Simulation summary

With PBE, we obtain for Cs2RbNi2Au5 (Amm2) an atomic volume of 27.1 Å³/atom. Calculations on rhombohedral Sc<sub>2</sub>NiFeO<sub>6</sub> (R3) with PBE yield an atomic volume of 10.7 Å³/atom. Calculations on rhombohedral Si<sub>5</sub>C<sub>3</sub>Ge<sub>2</sub> (R3m) with PET-OMAD-S (machine-learned potential) yield an atomic volume of 13.8 Å³/atom. Calculations on L10 NiPd with MEAM (force field) yield an atomic volume of 13.1 Å³/atom. With PET-OMAD-S (machine-learned potential), we obtain for VC (P63/mmc) an atomic volume of 10.3 Å³/atom. Measurements on VC (Fm-3m) find a volume of 9.14 Å³/atom (diffraction). With PBEsol, we obtain for hexagonal ordered Hf<sub>0.5</sub>Zr<sub>0.5</sub> (P-6m2) (under an applied pressure of 3 GPa) an atomic volume of 21.5 Å³/atom. With PET-OMAD-S (machine-learned potential), we obtain for orthorhombic NiGe (Pnma) an atomic volume of 13.1 Å³/atom. In experiments on it, the volume is 13.40 Å³/atom (diffraction). Calculations on δ-hafnium(III) nitride (under an applied pressure of 3 GPa) with PET-OMat-S (machine-learned potential) yield an atomic volume of 11.5 Å³/atom. Experimentally, HfN (Fm-3m) at ambient pressure has a volume of 11.53 Å³/atom (diffraction).